DFT results

rock-salt sodium chloride (Fm-3m), at 3 GPa / LDA / calculated smallest direct gap 5.171 eV [measured: NaCl (Fm-3m) at ambient pressure: band gap 9.0 eV]
GeBi2S2Te2 (R3m) / r²SCAN / calculated smallest direct gap 0.242 eV